hexagonal LuC8 (P6/mmm) by N12-SX -> calculated band gap 0.00 eV
cubic LuBa2AsO6 (Fm-3m) by BLYP -> calculated band gap 2.33 eV
trigonal Al3In3P2Sb4 (P3m1), on the lattice of Ga3Al3P2Sb4 by HSE06 -> calculated band gap 0.36 eV
Ag3In2GaO6 (C2/m) by HSE06 -> calculated band gap 1.74 eV
TiTaC2 (P-3m1) by HSE06 -> calculated band gap 0.00 eV
monoclinic Zn4AsPN6 (Cm) by TPSS -> calculated band gap 2.04 eV
high-pressure clinoenstatite (MgSiO3) (C2/c) by mBJ -> calculated band gap 6.89 eV [expt.: MgSiO3 (enstatite, Pbca): band gap = 8.8 eV (300 K, normal-incidence specular reflectance)]
orthorhombic PtPdRu2O8 (Immm) by PBEsol+SOC -> calculated band gap 0.00 eV
MnCuGa (P63/mmc) by HSE06 -> calculated band gap 0.00 eV
orthorhombic RuNb2TiN4 (Pmm2) by HSE06 -> calculated band gap 0.00 eV
monoclinic CdHg2STe2 (Cm) by mTASK -> calculated band gap 0.41 eV
ferroelectric orthorhombic HfO2, -0.5% uniaxial strain along [100] by LAK -> calculated band gap 5.08 eV [expt.: unstrained HfO2 (P21/c): band gap = 5.9 eV]